First-principles data

MACE-MPA-0 (machine-learned potential) run on Co2Cu2Ni (P-1), P-1 configuration, 61% heteroatomic pairs finished: cell volume per atom = 11.3 Å³ per atom
vdW-DF-cx run on CsRb2AsO4 (I-42m) finished: cell volume per atom = 22.0 Å³ per atom
hybrid DFT (HSE06) run on Rh4NiPtAl6 (C2/m) finished: cell volume per atom = 13.2 Å³ per atom
MACE-MPA-0 (machine-learned potential) run on Cs2FeSe2O6 (R-3m) finished: cell volume per atom = 18.9 Å³ per atom
HSE06+D3 run on HfOI2 (R3m), at a pressure of 0.5 GPa finished: cell volume per atom = 23.5 Å³ per atom
AM05 run on Hf3In2 (R-3m) finished: cell volume per atom = 21.1 Å³ per atom
r²SCAN+D3(BJ)-ATM+SOC run on BaMg2Si2O7 (C2/c), -1% uniaxial strain along [100] finished: cell volume per atom = 12.9 Å³ per atom; vs experiment: unstrained BaMg2Si2O7 (C2/c): volume 13.19 Å³/atom (diffraction)
HSE12s run on Ti2W3Ni (C2), at 8 GPa finished: cell volume per atom = 14.8 Å³ per atom
DFT (r2SCAN) run on FeBiO4 (I41/a), at a pressure of 6 GPa finished: cell volume per atom = 11.7 Å³ per atom
DFT (r2SCAN) run on Y4BiSb3 (Cmmm), at 1 GPa finished: cell volume per atom = 29.9 Å³ per atom
DFT (r2SCAN) run on Mg2Hg2BeZn3S8 (Pm) finished: cell volume per atom = 21.1 Å³ per atom
SevenNet-0 (machine-learned potential) run on Pt8Al (I4/mmm), -3% uniaxial strain parallel to [001] finished: cell volume per atom = 15.5 Å³ per atom